Within PW91, cubic Na₃AuO in Pm-3m (remark: doubtful) is found to have a static relative permittivity of 11.8.

Within DFT (PBE), tetragonal BaLaGaO₄ in I4mm (+3% uniaxial strain along [001], other dimensions held) is found to have a static relative permittivity of 41.4.

Experimentally, unstrained SiO2 (hexagonal, P3121) has a static permittivity of 4.5 (at 1 MHz). Within DFT (PBE), low quartz (SiO₂) (+3% biaxial strain in the (0001) plane, other dimensions held) is found to have a static relative permittivity of 4.5.

Measurements on unstrained SrO (Fm-3m) find a static permittivity of 13. B1 SrO (+1% uniaxial strain along [001]) was studied in DFT (PBEsol), where its static relative permittivity equals 19.9.

tetragonal Cs₂Ag₂TiSe₄ in P4₂/mcm (on the lattice of Cs2Ag2TiS4) was studied in DFT (PBEsol), where its static relative permittivity equals 8.3.

Within DFT (PBEsol), trigonal MgZnO₂ in P3m1 (-3% biaxial strain in the (0001) plane) is found to have a static relative permittivity of 7.2.

tetragonal MgCl₂ in P4₂/mnm (-2% biaxial strain in the (001) plane) was studied in DFT (PBE), where its static relative permittivity equals 7.8.

Measurements on KO3Br (R3m) find a static permittivity of 7.3 (295 K, dielectric measurement at 2 MHz). rhombohedral KO₃Br in R3m was studied in DFT (PBE), where its static relative permittivity equals 6.7.

Measurements on AlAs (F-43m) find a static permittivity of 10.1 (zincblende, 300 K). Within PBE+D3(BJ), cubic AlAs is found to have a static relative permittivity of 11.3.

Within DFT (PBEsol), InVO4 in Cmcm is found to have a static relative permittivity of 9.2.

In experiments on unstrained ZnS (sphalerite, F-43m), the static permittivity is 7.9 (above 1 MHz). Within DFT (PBEsol), zincblende ZnS (+2.4% biaxial strain in the (001) plane) is found to have a static relative permittivity of 9.3.

rhombohedral NaCu₃O₂ in R-3m (at 2.5 GPa) was studied in DFT (PBEsol), where its static relative permittivity equals 8.8.

Within DFT (PBEsol), HfSnO4 in Cmmm (at 7.5 GPa) is found to have a static relative permittivity of 16.1.

Experimentally, Al2O3 (α, R-3c) has a static permittivity of 9.6 (298 K, 99% alumina ceramic). Al2O3 in R-3 was studied in PBE+D3(BJ), where its static relative permittivity equals 9.6.

Within DFT (PBEsol), HfSiC2 in P63mc (remark: doubtful) is found to have a static relative permittivity of 19.0.

Within DFT (PBE), double perovskite Ba₂ZnMoO₆ (at 12 GPa) (remark: doubtful) is found to have a static relative permittivity of 25.7.

Within DFT (PBEsol), trigonal Mg₃Zn₂CdS₃Se₃ in P31m is found to have a static relative permittivity of 8.5.

Within DFT (PBEsol), Mg2PI in P3m1 (remark: doubtful) is found to have a static relative permittivity of 9.6.

B6P in R-3m (-0.5% uniaxial strain along [0001]) was studied in DFT (PBE), where its static relative permittivity equals 7.8.

As measured, ZnTe (zincblende) has a static permittivity of 10.1 (clamped). Within DFT (PBE), wurtzite ZnTe in P63mc (remark: doubtful) is found to have a static relative permittivity of 11.6.

Within PBE+D3(BJ), Sn2S3Se in P3m1 (at 1.5 GPa) (remark: doubtful) is found to have a static relative permittivity of 17.4.

Within DFT (PBEsol), trigonal AlBN₂ in P3m1 (+2.4% uniaxial strain along [0001], other dimensions held) is found to have a static relative permittivity of 10.5.

Within DFT (PBE), GaAl3S6 in R3 (+0.8% biaxial strain in the (0001) plane) is found to have a static relative permittivity of 19.3.

Within DFT (PBEsol), tetragonal SrSe₂ in I4/mcm is found to have a static relative permittivity of 11.7.

In experiments on TlCl (Pm-3m), the static permittivity is 32.2 (293 K, at 1-100 kHz). TlCl in Pm-3m was studied in DFT (PBEsol) (remark: doubtful), where its static relative permittivity equals 54.8.

tetragonal LaCuOSe in P4/nmm (-1.5% biaxial strain in the (110) plane) was studied in DFT (PBEsol), where its static relative permittivity equals 19.6.

Within DFT (PBEsol), trigonal NaAg₂Br₂I in P3m1 (remark: doubtful) is found to have a static relative permittivity of 11.6.

Within DFT (PBE), rhombohedral LiNO₃ in R3m is found to have a static relative permittivity of 7.1.

Within DFT (PBEsol), MgBeO2 in P3m1 (+1.5% uniaxial strain along [1-100], other dimensions held) is found to have a static relative permittivity of 11.7.

Within DFT (PBE), monoclinic Zr₂As₃PS₁₂ in Pm (+2.25% shear strain between [001] and [010]) (remark: doubtful) is found to have a static relative permittivity of 12.5.

Experimentally, PbF2 (Fm-3m) has a static permittivity of 29.3 (cubic, temperature doubtful, printed as about 20 K). Within DFT-LDA, cubic PbF₂ in Fm-3m is found to have a static relative permittivity of 24.3.

Measurements on CdF2 (Fm-3m) find a static permittivity of 8.3 (fluorite). Within DFT (PBE), fluorite CdF2 in Fm-3m is found to have a static relative permittivity of 9.1.